First-principles data

Sr2SnO4 (distrontium stannate) [P4_2/ncm]; HSE06 hybrid DFT; theoretical energy gap: 4.57 eV; vs experiment: Sr2SnO4 (Cmce): optical gap = 4.6 eV (roughly, at an unstated temperature, by optical absorption)